Crystal; Space group; System; Functional; Remark; Result; measured
orthorhombic Y3NbO7; Cmmm, no. 65; -; r²SCAN; -; formation enthalpy -3.7 eV atom⁻¹; -
In4B4As3Sb5; Pmm2; +1.5% uniaxial strain along [100]; r²SCAN; -; "density of electronic states g(E) within roughly 0.4 eV on either side of the Fermi level 0.144 states/eV per atom; energy relative to the unstrained structure 1.170 meV/atom; uniaxial normal stress (compression negative) 1.122 GPa"; -
monoclinic InAlSb2; Cm, no. 8; ε_biax = +1% in the (100) plane; PET-OMat-S (machine-learned potential); -; mean atomic volume 26 Å³ per atom; -
hexagonal WSeTe; P-6m2, no. 187; under biaxial strain of +1% in the (0001) plane, other dimensions fixed; rev-vdW-DF2; -; "mean nearest-neighbor separation 2.651 Å; minimum first-shell coordination distance d_min of Se 2.578 Å; maximum first-shell bond length around selenium 2.578 Å"; -
tetragonal Ga2AlAs2Sb; I-4m2, no. 119; under biaxial strain of +1% in the (001) plane, other dimensions fixed; HSE; -; computed VBM–CBM gap 0.8 eV; -
Na2BiNbO6; R3; -; GGA-PBE; -; CBM effective mass 0.60 mₑ; -
orthorhombic W2S3Te; Imm2, no. 44; ε_biax = -1.2% in the (010) plane; PBE+D3(BJ); -; mean atomic volume 19 Å³ per atom; -
rammelsbergite (nickel diarsenide); Pnnm, no. 58; -; r²SCAN; doubtful: it includes the strain energy of another functional's geometry; formation enthalpy -0.3 eV atom⁻¹; -
rhombohedral SrHfH6; R-3m, no. 166; -; PET-OMat-S (machine-learned potential); -; formation enthalpy -0.3 eV atom⁻¹; -
orthorhombic AgHg2GaS4; Pmn21, no. 31; -; r²SCAN; -; mh* (harmonic average over directions) 0.267 mₑ; -
tetragonal PbSnO2; P4mm, no. 99; -; optB88-vdW; -; computed min. direct gap 2.176 eV; -
tetragonal PdNi6Al; P4/mmm, no. 123; -; revTPSS; -; magnetic moment per atom 0.3 μB per atom; -
hexagonal Zr2MnAs2; P63/mmc, no. 194; -; GGA-PBE; -; mean atomic volume 18 Å³ per atom; -
BaCaTi2O6; Imm2; -3% uniaxial strain along [100], other dimensions held; GGA-PBE; -; "mean nearest-neighbor separation 2.013 Å; minimum first-shell coordination distance d_min of Ti 1.848 Å"; -
trigonal CoNiCu; P3m1, no. 156; uniaxially strained by -1% along [1-100]; GGA-PBE; -; magnetic moment per atom 0.7 μB per atom; -
trigonal NbMoS2Se2; P3m1, no. 156; ε_biax = -3.6% in the (0001) plane; r2SCAN+rVV10; -; density of electronic states g(E) within roughly 0.2 eV on either side of the Fermi level 0.437 states/eV per atom; -
EuRh2As2; I4/mmm; on the lattice of EuFe2As2; r²SCAN; -; maximum spin magnetic moment on a single atom 6.432 μ_B; -
w-BN; P63mc; -1% biaxial strain in the (10-10) plane; PET-OMat-S (machine-learned potential); -; mean atomic volume 6 Å³ per atom; unstrained BN (F-43m): volume 5.91 Å³/atom (diffraction)
WMo3; P-1; -; TPSS; doubtful: it includes the strain energy of another functional's geometry; energy relative to the ordered P2/m structure -0.347 meV/atom; -
trigonal Si3C2Ge; P3m1, no. 156; under 6 GPa; PET-OMAD-S (machine-learned potential); -; mean atomic volume 12 Å³ per atom; -
tetragonal NaSr2LaTi4O12; P-42m, no. 111; ε_biax = -0.8% in the (001) plane; HSE03; -; computed min. direct gap 3.074 eV; -
indium nitride; -; under uniaxial strain of -1.5% in the [0001] direction, other dimensions fixed; PET-MAD-S 1.6 (machine-learned potential); without LO-TO splitting; ω_max(Γ) 579 cm⁻¹; InN (F-43m): highest zone-centre phonon 457 cm⁻¹ (film, Raman scattering)
trigonal Mo2SSe2Te; P3m1, no. 156; -; HSE; -; computed VBM–CBM gap 0.9 eV; -
tetragonal Hf3TiO8; P4/mmm, no. 123; -; GGA-PBE; -; formation enthalpy -3.2 eV atom⁻¹; -
orthorhombic bismuth niobate; Cmmm, no. 65; -; PET-OMAD-S (machine-learned potential); -; bulk elastic modulus 154 GPa; -
Zr2PtS3Se3; -; atomically thin sheet; GGA-PBE; -; computed VBM–CBM gap 0.7 eV; -
FePd3; Pmmm; -; PET-OMat-S (machine-learned potential); without LO-TO splitting; ω_max(Γ) 205 cm⁻¹; -
manganese aluminum boride MAB phase; Cmmm, no. 65; -; GGA-PBE; -; "density of electronic states g(E) within roughly 0.2 eV on either side of the Fermi level 0.495 states/eV per atom; spin polarization around the Fermi energy 38.93 %; maximum spin magnetic moment on a single atom 0.448 μ_B"; ordered moment 0.71 μB (for Mn, 1.6 K, neutron powder diffraction)
hexagonal potassium phosphide; P63/mmc, no. 194; -; GGA-PBEsol; -; "a 5.636 Å; unit cell dimension c 9.971 Å; density 1.796 g/cm³; mean nearest-neighbor separation 3.270 Å"; a = 5.691, c = 10.05 Å (powder, X-ray diffraction)
tetragonal AgCuAl6; P4/mmm, no. 123; ε_biax = +0.8% in the (001) plane; DFT-LDA; -; strain component in the direction normal to (001) -0.594 %; -
rhombohedral LiBiS3; R-3c, no. 167; -; PBEsol+D3; -; density of electronic states g(E) within roughly 0.2 eV on either side of the Fermi level 0.966 states/eV per atom; -
tetragonal Cs2GeBrI5; I4mm, no. 107; -; GGA-PBEsol; -; formation enthalpy -1.1 eV atom⁻¹; -